Simulation summary

With vdW-DF-cx, we obtain for InBr (indium(I) bromide) (Cmcm) an energy of formation of -0.66 eV/atom. Measurements on it find a formation enthalpy of -175.3 kJ/mol (298 K).
With PBEsol, we obtain for scheelite SrWO4 (I41/a) an energy of formation of -2.71 eV/atom. In experiments on SrWO4 (I41/a), the formation enthalpy is -398.3 kcal/mol (298 K).
Calculations on BiO(IO3) (bismuth oxyiodate) (Pca21) with revTPSS yield an energy of formation of -0.77 eV/atom.
With LDA, we obtain for tetragonal bismuth oxyiodide an energy of formation of -1.13 eV/atom.
Calculations on rock-salt LaN (Fm-3m) with r²SCAN+D3 yield an energy of formation of -1.58 eV/atom. In experiments on it, the formation enthalpy is -1.562 eV/atom (298 K).
Calculations on SbSBr (antimony sulfobromide) (Pnma) with rVV10 yield an energy of formation of -0.48 eV/atom.
With r²SCAN+rVV10, we obtain for UO (uranium monoxide) (Fm-3m) an energy of formation of -2.59 eV/atom.
With r²SCAN, we obtain for MnP-type NiSi (Pnma) an energy of formation of -0.47 eV/atom. As measured, NiSi (Pnma) has a formation enthalpy of -20.6 kcal/mol (298 K).
With vdW-DF2, we obtain for Sn4As3 (R-3m) an energy of formation of -0.04 eV/atom.
Calculations on kagome-staircase nickel orthovanadate with BEEF-vdW yield an energy of formation of -1.63 eV/atom.
Calculations on RbSc(SeO3)2 (P63mc) with revTPSS yield an energy of formation of -1.75 eV/atom.
Calculations on anglesite (lead sulfate) (Pnma) with vdW-DF3-opt2 yield an energy of formation of -1.56 eV/atom. Experimentally, PbSO4 (Pnma) has a formation enthalpy of -919.94 kJ/mol (anglesite, 298 K).
With revPBE, we obtain for low-temperature germanium disulfide (Fdd2) (remark: it relaxed far from the starting structure) an energy of formation of -0.32 eV/atom. In experiments on GeS2 (phase not stated), the formation enthalpy is -125.4 kJ/mol (298 K).
Calculations on Heusler Pd2HfIn with MACE-MPA-0 (a learned potential that was trained on PBE), at its own relaxed structure and not DFT's yield an energy of formation of -0.70 eV/atom.
With HSEsol, we obtain for KEuSiS4 (P21) an energy of formation of -1.41 eV/atom.
Calculations on ZnSc2S4 thiospinel with SCAN yield an energy of formation of -1.85 eV/atom.
With revPBE, we obtain for BaSm2Ti4O12 (Pm) an energy of formation of -3.04 eV/atom.
Calculations on Pb3Bi(PO4)3 (Cc) with r²SCAN yield an energy of formation of -2.08 eV/atom.
With r²SCAN, we obtain for CuAlTe2 (copper aluminum ditelluride) (I-42d) an energy of formation of -0.43 eV/atom.
With revTPSS, we obtain for TaCl3 (tantalum trichloride) (C2/m) an energy of formation of -1.17 eV/atom. Experimentally, TaCl3 (phase not stated) has a formation enthalpy of -130.5 kcal/mol (298 K).
With r²SCAN+rVV10, corrected for spin-orbit coupling, we obtain for β-Ag8SnSe6 (remark: it relaxed far from the starting structure) an energy of formation of -0.19 eV/atom. Measurements on it find a formation enthalpy of -320 kJ/mol (from the EMF of concentration cells).
Calculations on CsVO3 (cesium metavanadate) (Pbcm) with r²SCAN+D4 yield an energy of formation of -2.58 eV/atom.
Calculations on Heusler Ni2TaAl with r²SCAN+rVV10 yield an energy of formation of -0.47 eV/atom.
Calculations on LaTi2Al20 (Fd-3m) with revPBE yield an energy of formation of -0.24 eV/atom.